We ran hybrid DFT (HSE06) on NpTe (Fm-3m, No. 225) and found that its largest spin moment on one atom is 3.849 μB.
We ran PBEsol+SOC on Gd3YSc4O12 (Pm, No. 6) and found that its largest spin moment on one atom is 6.740 μB, its largest orbital moment on one atom, in size is 0.017 μB and its energy of mixing from GdScO3 and YScO3 in the Pnma structure is 0.328 meV/atom.
We ran HSE12 on MnCu4In(10-10) (P63mc, No. 186) (thickness t = 12.7 Å) (remark: doubtful: the result may have an error that comes from the set-up or the analysis) and found that its largest spin moment on one atom is 4.545 μB.
We ran DFT (r2SCAN) on a neutral Ga vacancy (site 2 of 2) in Sc3Ga3Al2N8 (Cmm2) (32-atom cell) and found that its largest spin moment on one atom is 0.679 μB.
When TiMn2S6 (C2/m, No. 12) is calculated with r2SCAN+rVV10, the largest spin moment on one atom is 3.066 μB.
We ran HSE12s on Ce2O2S (P-3m1, No. 164) and found that its largest spin moment on one atom is 0.912 μB.
When CuAl2O4 (I41/amd, No. 141) is calculated with hybrid DFT (HSE06), the largest spin moment on one atom is 0.825 μB.
We ran N12 on Sr2RuAlO6 (Fm-3m) (remark: not the ground state; doubtful: the moment doesn't fit the electron count, so bands are partly filled on this k-mesh) and found that its largest spin moment on one atom is 1.700 μB.
When tetragonal KMnF3 (I4/mcm, No. 140) is calculated with MS-PBEl, the largest spin moment on one atom is 4.568 μB. As measured, KMnF3 (Pnma) has an ordered moment of 4.8 μB (for Mn, give or take 0.2, at 10 K, by neutron diffraction, on a powder).
When the (001) surface of Sr2CuP2O8 (C2/m) (12.6 Å film) is calculated with r2SCAN+D3(BJ)-ATM (remark: not the ground state), the largest spin moment on one atom is 0.697 μB.
When a sulfur dopant on a nitrogen site (S_{N}) in Mn7PdN2 (P4/mmm, No. 123) (on 1 of 8 sublattice sites) is calculated with HSE03, the largest spin moment on one atom is 4.176 μB.
We ran r2SCAN+rVV10 on dittmarite-type KH2CoPO5 and found that its largest spin moment on one atom is 2.656 μB.
When the (010) surface of Ag2MnCr2S6 (C2/m) (10.2 Å film) is calculated with r2SCAN+rVV10, the largest spin moment on one atom is 3.298 μB.
When Rb5SrK2Zn4Ge4 (P1, No. 1) (close dopant pair) is calculated with PBEsol+D3(BJ), the largest spin moment on one atom is 0.000 μB.
We ran hybrid DFT (HSE06) on the (110) surface of NpO2 (Fm-3m) (9.4 Å film) and found that its largest spin moment on one atom is 2.651 μB.
We ran DFT (LDA) on a gold dopant on a gallium site (Au_{Ga}) (site 1 of 3) in Ga7Te10 (R32, No. 155) (on 1 of 14 sublattice sites) and found that its largest spin moment on one atom is 0.000 μB.
When Be3Cd12AsSe14 (I-4, No. 82) is calculated with DFT (LDA) (remark: doubtful: the moment doesn't fit the electron count, so bands are partly filled on this k-mesh), the largest spin moment on one atom is 0.136 μB.
When Mo3VTe8 (Pmm2) is calculated with HSE12 (remark: doubtful), the largest spin moment on one atom is 1.825 μB.
We ran DFT (r2SCAN) on a neutral interstitial hydrogen atom (H_{i}) in Cs3SO4F (P-43m, No. 215) (36-atom supercell) (remark: doubtful: differences from other cells or methods may come from unequal k-meshes, smearings or other settings) and found that its largest spin moment on one atom is 0.772 μB.
When a tantalum dopant on a silver site (Ta_{Ag}) in delafossite AgAlO2 (R-3m, No. 166) (on 1 of 7 sublattice sites) is calculated with r2SCAN+rVV10 (remark: doubtful: differences from other cells or methods may come from unequal k-meshes, smearings or other settings), the largest spin moment on one atom is 0.652 μB.
We ran HLE17 on an yttrium dopant on a calcium site (Y_{Ca}) in cubic perovskite RbCaH3 (7.14% Y-doped) and found that its largest spin moment on one atom is 0.488 μB.
When PdNiF6 (R-3, No. 148) is calculated with r2SCAN+rVV10, the largest spin moment on one atom is 1.703 μB.
We ran HLE16 on NiZrF6 (R-3, No. 148) and found that its largest spin moment on one atom is 1.693 μB.
We ran mBJ on NiC2N2Se2 (C2/m, No. 12) and found that its largest spin moment on one atom is 1.592 μB.
When KGdTe4 (P4/nbm, No. 125) is calculated with PBEsol+SOC, the largest spin moment on one atom is 6.708 μB and the largest orbital moment on one atom, in size is 0.122 μB.
When hexagonal perovskite CsVCl3(11-20) (thickness t = 7.2 Å) is calculated with DFT (r2SCAN) (remark: not the ground state), the largest spin moment on one atom is 2.590 μB.
We ran r2SCAN+rVV10 on AuCoF6 (P-1) and found that its largest spin moment on one atom is 3.139 μB.
We ran DFT (r2SCAN) on a neutral H interstitial in Sr4CaS5 (I4/mmm) (30-atom cell) (remark: doubtful) and found that its largest spin moment on one atom is 0.487 μB.
When Li2MnZrSe4 (P2/m, No. 10) is calculated with HSE03 (remark: not the ground state), the largest spin moment on one atom is 4.587 μB.
When an arsenic dopant on an oxygen site (As_{O}) in NiAs-type BaO (P63/mmc, No. 194) (on 1 of 24 sublattice sites) is calculated with DFT (PBEsol) (remark: doubtful: two programs disagree under PBEsol), the largest spin moment on one atom is 0.508 μB.
When the (100) surface of Cs2CuMnCl6 (I4/mmm) (3.6 Å film) is calculated with hybrid DFT (HSE06), the largest spin moment on one atom is 3.847 μB.
We ran HSE06+D3(BJ) on Hf2TiVTe8 (C2/m, No. 12) and found that its largest spin moment on one atom is 1.920 μB.